Calculated properties

According to r²SCAN, LiScF₄ (lithium scandium tetrafluoride) in No. 140 has a volume of 10.3 Å³ per atom.

According to HSE06, spinel tin nitride in No. 227 has a net magnetic moment of 0.00 μB per atom.

At the r²SCAN level, wurtzite boron phosphide shows a volume of 11.7 Å³ per atom. As measured, BP (F-43m) has a volume of 11.77 Å³/atom (diffraction).

According to r²SCAN+rVV10, Ga1 Na1 Te4 Zn2 in No. 121 has a mean mass of the heavier carrier of 0.69 mₑ.

At the r²SCAN+rVV10 level, I6 In1 Na1 Rb2 in No. 225 shows a computed band gap of 1.11 eV.

At the PBEsol, from the optical spectrum level, C1 Ge1 Nb3 in No. 63 (wavelength: 633, thickness: 10) shows a plasma energy of the free electrons of 3.55 eV.

At the r²SCAN level, Cd2 Cu3 Zn1 in No. 166 shows a volume of 14.7 Å³ per atom.

According to phonons alone in r²SCAN, at 300 K, B2 S1 Sc2 in No. 187 has a mean free path of electrons at 300 K in r2SCAN of 8.9 nm.